1. rocksalt magnesium sulphide: r2SCAN0 isotropic shear modulus 59.1 GPa, effective isotropic Young modulus Y 143 GPa, Poisson's ratio (polycrystalline average) 0.210, elastic constant C11 156 GPa, elastic constant C12 45.5 GPa, elastic constant C13 45.5 GPa
2. LaVO4 (space group P21/c): DFT-HSE06 formation energy from the elements -3.13 eV per atom
3. Y2Mo4O15 (space group P21/c, No. 14): vdW-DF3-opt2 lattice parameter along the a axis 6.782 Å, lattice parameter b 9.630 Å, c-axis length 10.550 Å, crystallographic angle β 105.55 ° [experiment: a = 6.811, b = 9.583, c = 10.512 Å (monoclinic, single crystal, 293 K, single-crystal X-ray diffraction, on the paper's own axes)]
4. bismuth selenoiodide (space group Pnma, No. 62): HSE06, corrected for spin-orbit coupling (remark: it relaxed far from the starting structure) formation energy from the elements -0.36 eV per atom [experiment: formation enthalpy = -27.2 kcal/mol (vapour pressure measurement)]
5. tetragonal CsAuI3 perovskite (space group I4/mmm, No. 139), on the r2SCAN+rVV10 structure: GLLB-SC calculated energy gap 0.85 eV [experiment: optical gap = 1.31 eV (distorted perovskite, optical reflectivity)]
6. ZrSe3 (space group P21/m): r2SCAN+D3 static dielectric constant ε0 12.5
7. YCo3B2 (space group P6/mmm, No. 191): vdW-DF3-opt2 lattice parameter along the a axis 4.963 Å, c-axis length 3.013 Å [experiment: a = 5.033, c = 3.037 Å (polycrystal, powder XRD)]
8. TiAu2 (space group I4/mmm): r2SCAN+rVV10 (remark: in its own antiferromagnetic order) net magnetization 0.00 μB per atom
9. C15 TaV2 (space group Fd-3m, No. 227): r2SCAN0 elastic constant C33 312 GPa, elastic constant C44 97.1 GPa, elastic constant C66 97.1 GPa
10. MnSO4 (space group Cmcm): MS2 cell volume per atom 12.1 Å3/atom [experiment: volume = 12.09 Å³/atom (diffraction)]
11. trirutile zinc antimonate, on the r2SCAN structure: B3LYP calculated direct band gap 3.00 eV [experiment: band gap = 3.35 eV (powder, UV-vis diffuse reflectance)]
12. rhombohedral tetracesium lead hexabromide: r2SCAN0 (remark: without LO-TO splitting) top zone-centre optical mode 124 1/cm [experiment: Cs4PbBr6 (R-3c): highest zone-centre phonon = 126 cm⁻¹ (film, Raman spectroscopy)]
13. CsCeCdSe3 (space group Cmcm): vdW-DF2 cell volume per atom 36.5 Å3/atom [experiment: volume = 32.91 Å³/atom (153 K, diffraction)]
14. magnesiochromite (magnesium chromite): DFT-r2SCAN lattice parameter along the a axis 8.341 Å [experiment: a = 8.334 Å (spinel)]
15. Cs2In2(Te4O10)(TeO3)2 (space group P-1, No. 2), on the r2SCAN structure: LC-ωPBE calculated direct band gap 9.64 eV
16. bismuthinite (Bi2S3) (space group Pnma): r2SCANh ion-clamped dielectric constant 10.2 [experiment: electronic permittivity = 10.9 (orthorhombic)]
17. 1T-zirconium diselenide (space group P-3m1, No. 164): r2SCAN0 (remark: without LO-TO splitting) top zone-centre optical mode 263 1/cm
18. caesium chromate (space group Pnma, No. 62): B3LYP formation energy from the elements -2.06 eV per atom [experiment: formation enthalpy = -1429 kJ/mol (orthorhombic)]
19. wurtzite zinc(II) oxide: r2SCAN+D4 NAC-corrected ω_max at Γ 573 1/cm [experiment: zone-centre LO phonon = 588 cm⁻¹ (wurtzite, 298 K, E1, Raman)]
20. rubidium carbonate (space group P21/c, No. 14): r2SCAN+rVV10 calculated direct band gap 4.30 eV
21. C14 HfMn2 (space group P63/mmc): MACE-MPA-0 (a learned potential that was trained on PBE), at its own relaxed structure and not DFT's formation energy from the elements -0.26 eV per atom [experiment: formation enthalpy = -60.9 kJ/mol (powder, high-temperature direct synthesis calorimetry)]
22. pyrite-type osmium diselenide: DFT-r2SCAN formation energy from the elements -0.27 eV per atom [experiment: formation enthalpy = -136 kJ/mol (powder, 298 K, torsion effusion decomposition pressures)]
23. YNiAl (space group P-62m): PBE0 cell volume per atom 18.1 Å3/atom
24. orthorhombic Fe7C3 (space group Pnma, No. 62): DFT-r2SCAN cell volume per atom 9.1 Å3/atom [experiment: volume = 9.31 Å³/atom (diffraction)]
25. manganese(II) orthosilicate (space group Pnma, No. 62): rev-vdW-DF2 isotropic shear modulus 43.2 GPa, effective isotropic Young modulus Y 116 GPa, Poisson's ratio (polycrystalline average) 0.340, elastic constant C11 149 GPa, elastic constant C12 87.7 GPa, elastic constant C13 81.4 GPa [experiment: shear modulus = 54.6 GPa (ultrasonic resonance), Poisson's ratio = 0.315 (300 K, isotropic aggregate average, from elastic constants)]
26. Sr2Bi2O5 (space group Pnma, No. 62): DFT-PBE cell volume per atom 19.7 Å3/atom
27. cubic perovskite potassium nickel trifluoride: DFT-r2SCAN cohesion energy 4.27 eV per atom
28. Heusler Pd2ZrAl (space group Fm-3m, No. 225): DFT-PBEsol cell volume per atom 16.3 Å3/atom
29. trirutile cobalt tantalate: HSEsol (remark: of the electrons alone, at long wavelengths) refractive index n 2.20, birefringence 0.0868
30. YbAgGe (space group P-62m, No. 189): PBE+D3 lattice parameter along the a axis 7.045 Å, c-axis length 4.212 Å [experiment: a = 7.05, c = 4.14 Å (hexagonal ZrNiAl-type, 300 K, diffraction)]
31. Cr23C6 (space group Fm-3m, No. 225): HSEsol formation energy from the elements 0.16 eV per atom [experiment: formation enthalpy = -87.2 kcal/mol, or -0.13 eV/atom (298 K)]
32. rhombohedral TiF3 (space group R-3c): LAK net magnetization 0.25 μB per atom